Crystal	Space group	Case	Functional	Remark	Result	expt.
monoclinic PtNi<sub>6</sub>	C2/m	(010)-layered antiferromagnetic order	PBEsol	-	theoretical density 11.71 g/cm^3; average nearest-neighbor distance ⟨d<sub>NN</sub>⟩ 2.442 Å	-
tetragonal Sr<sub>2</sub>NbZrO<sub>6</sub>	P4/mmm	-	PBE	-	theoretical density 5.409 g/cm^3; average nearest-neighbor distance ⟨d<sub>NN</sub>⟩ 2.215 Å; unit cell dimension a 4.117 Å; c lattice constant 8.249 Å; mean bond length between the Sr site and its 12 nearest neighbours 2.913 Å	-
pyrite-type TiO<sub>2</sub>	-	-	PBEsol	-	theoretical density 4.667 g/cm^3; average nearest-neighbor distance ⟨d<sub>NN</sub>⟩ 1.979 Å; unit cell dimension a 4.844 Å; mean bond length between the Ti site and its 6 nearest neighbours 1.979 Å	TiO2 (phase not stated): density 4.2 g/cm³ (300 K)
rhombohedral SnGa<sub>7</sub>	R3	-	PBE	-	theoretical density 6.143 g/cm^3; average nearest-neighbor distance ⟨d<sub>NN</sub>⟩ 2.813 Å; unit cell dimension a 9.091 Å; c lattice constant 6.876 Å; mean bond length between the Ga site and its 4 nearest neighbours 2.826 Å	-
trigonal AuGaSe<sub>2</sub>	P3m1	-	PBE	doubtful	theoretical density 6.574 g/cm^3; c lattice constant 6.816 Å	-
cubic Ta	Im-3m	(001) biaxial strain, ε = -1%	PBE	-	theoretical density 16.58 g/cm^3; average nearest-neighbor distance ⟨d<sub>NN</sub>⟩ 2.866 Å; smallest first-neighbour distance of tantalum 2.866 Å; distance from Ta to its farthest first-shell neighbor 2.866 Å; strain along the (001) plane normal 1.186 %	unstrained Ta (Im-3m): density 16.6 g/cm³ (bulk)
monoclinic In<sub>2</sub>GaAlSe<sub>6</sub>	Cm	-	PBEsol	-	theoretical density 5.500 g/cm^3; average nearest-neighbor distance ⟨d<sub>NN</sub>⟩ 2.519 Å; unit cell dimension a 16.37 Å; b-axis lattice constant 3.950 Å; c lattice constant 7.619 Å; β angle of the conventional unit cell 101.2 deg	-
LiWO2	R-3m	-	PBEsol	-	theoretical density 10.38 g/cm^3; average nearest-neighbor distance ⟨d<sub>NN</sub>⟩ 2.068 Å; unit cell dimension a 2.754 Å; c lattice constant 16.27 Å; mean bond length between the W site and its 6 nearest neighbours 2.134 Å	-
trigonal AlScInN<sub>3</sub>	P3m1	-	PBE	-	theoretical density 5.747 g/cm^3; average nearest-neighbor distance ⟨d<sub>NN</sub>⟩ 2.190 Å; unit cell dimension a 3.151 Å; c lattice constant 7.689 Å; mean bond length between the Al site and its 6 nearest neighbours 2.135 Å	-
orthorhombic PdAuBi<sub>4</sub>Sb<sub>4</sub>	C222	-	PBEsol	-	theoretical density 10.07 g/cm^3; average nearest-neighbor distance ⟨d<sub>NN</sub>⟩ 2.853 Å; unit cell dimension a 6.482 Å; b-axis lattice constant 12.41 Å; c lattice constant 6.672 Å; mean bond length between the Bi site and its 4 nearest neighbours 3.052 Å	-
hexagonal TaSTe	P-6m2	-	PBE+D3(BJ)	-	theoretical density 8.788 g/cm^3; average nearest-neighbor distance ⟨d<sub>NN</sub>⟩ 2.639 Å; unit cell dimension a 3.375 Å; c lattice constant 13.05 Å; mean bond length between the Ta site and its 6 nearest neighbours 2.639 Å	-
cubic perovskite BaNbO<sub>3</sub>	-	-	PBE	-	theoretical density 6.562 g/cm^3; average nearest-neighbor distance ⟨d<sub>NN</sub>⟩ 2.236 Å; unit cell dimension a 4.129 Å; mean bond length between the Nb site and its 6 nearest neighbours 2.065 Å	a = 4.039 Å (diffraction)
rhombohedral ScBN<sub>2</sub>	R3m	-	r2SCAN	-	theoretical density 3.478 g/cm^3; average nearest-neighbor distance ⟨d<sub>NN</sub>⟩ 1.701 Å; unit cell dimension a 3.008 Å; c lattice constant 15.31 Å; mean bond length between the Sc site and its 4 nearest neighbours 2.016 Å	-
B4SbN3	P-43m	-	PBE	-	theoretical density 4.851 g/cm^3; average nearest-neighbor distance ⟨d<sub>NN</sub>⟩ 1.765 Å; unit cell dimension a 4.138 Å; mean bond length between the N site and its 4 nearest neighbours 1.727 Å	-
monoclinic Ta<sub>2</sub>SnS<sub>6</sub>	C2/m	-	PBE+D3(BJ)	-	theoretical density 6.260 g/cm^3; average nearest-neighbor distance ⟨d<sub>NN</sub>⟩ 2.503 Å; unit cell dimension a 11.42 Å; b-axis lattice constant 3.212 Å; c lattice constant 10.21 Å; β angle of the conventional unit cell 107.6 deg	-
orthorhombic HfZrSi<sub>2</sub>O<sub>8</sub>	Pmm2	-	PBEsol	-	theoretical density 5.692 g/cm^3; average nearest-neighbor distance ⟨d<sub>NN</sub>⟩ 1.861 Å; unit cell dimension a 2.993 Å; b-axis lattice constant 3.627 Å; c lattice constant 12.20 Å; mean bond length between the Si site and its 4 nearest neighbours 1.809 Å	-